Calculated properties

At the HSE12s level, Mn4Pt3 in R3 (pressurized to 10 GPa) (remark: not the ground state; doubtful) shows a mean atomic volume of 15.3 A^3/atom.
According to GFN1-xTB (tight binding), Ti2Se3 in R-3m (+1% uniaxial deformation along [11-20]) has a mean atomic volume of 20.1 A^3/atom.
In the lab, C30H18 (C2/c) at ambient pressure shows a volume of 10.65 Å³/atom (296 K, diffraction). At the rVV10 level, C30H18 in C2/c (pressurized to 4 GPa) shows a mean atomic volume of 8.6 A^3/atom.
At the TM level, LuLiS2 in R-3m (ε_biax = -4.5% in the (0001) plane) shows a mean atomic volume of 17.5 A^3/atom.
At the MACE-MPA-0 (machine-learned potential) level, RuCo6 in C2/m shows a mean atomic volume of 11.4 A^3/atom.
Measurements on Bi2Se3 (R-3m) find a volume of 28.38 Å³/atom (diffraction). According to PET-OMat-S+D3(BJ) (machine-learned potential), rhombohedral Bi2Se3 in R-3m has a mean atomic volume of 28.4 A^3/atom.
At the GGA-PBEsol level, V2CrTe4 in Cm shows a mean atomic volume of 21.1 A^3/atom.
At the GGA-PBEsol level, MgZnO2 in Cm (+0.8% biaxial strain in the (001) plane) shows a mean atomic volume of 11.9 A^3/atom.
According to r²SCAN, FeRu3WSi5 in P4mm has a mean atomic volume of 12.3 A^3/atom.
According to LAK, Heusler AlCo2Nb has a mean atomic volume of 13.7 A^3/atom.
According to SOGGA, TlSe-type InGaTe2 in I4/mcm (-2% biaxial strain in the (100) plane) has a mean atomic volume of 26.9 A^3/atom.
At the GGA-PBEsol level, BaIr2B2 in I4/mmm shows a mean atomic volume of 17.3 A^3/atom.
According to HSE12, ScO2 in C2/m (-1.2% biaxial strain in the (001) plane) has a mean atomic volume of 10.3 A^3/atom.
In the lab, unstrained Bi2PbS4 (Pnma) shows a volume of 24.86 Å³/atom (diffraction). At the rev-vdW-DF2 level, Bi2PbS4 in R-3m (ε_biax = -1% in the (0001) plane) shows a mean atomic volume of 25.9 A^3/atom.
At the SOGGA level, Ti6In2N in P-3m1 (at 4.5 GPa) shows a mean atomic volume of 15.2 A^3/atom.
At the PET-OMAD-S (machine-learned potential) level, Al7Sb5As2 in R3m shows a mean atomic volume of 27.3 A^3/atom.
According to rev-vdW-DF2, NbHf2Se6 in C2/m has a mean atomic volume of 24.4 A^3/atom.
At the OFR2 level, Ga3NiCo2 in P4/mmm (ε_biax = -1% in the (001) plane) shows a mean atomic volume of 11.5 A^3/atom.
According to GGA-PBEsol, CrTi2 in I4/mmm (ε_biax = -3% in the (001) plane) has a mean atomic volume of 14.2 A^3/atom.
Measurements on unstrained RuO2 (P42/mnm) find a volume of 10.45 Å³/atom (diffraction). At the optB88-vdW level, RuO2 in P42/mnm (-2% biaxial strain in the (001) plane) shows a mean atomic volume of 10.5 A^3/atom.
According to OFR2, FeMnSi2 in P4/mmm has a mean atomic volume of 10.3 A^3/atom.
At the r2SCAN+rVV10 level, TaHfTeSSe2 in Pm shows a mean atomic volume of 24.0 A^3/atom.
At the r2SCAN+D3(BJ) level, CGa4Cl6O in R3m shows a mean atomic volume of 25.2 A^3/atom.
At the r²SCAN level, Sc2Se3 in Fddd shows a mean atomic volume of 24.3 A^3/atom.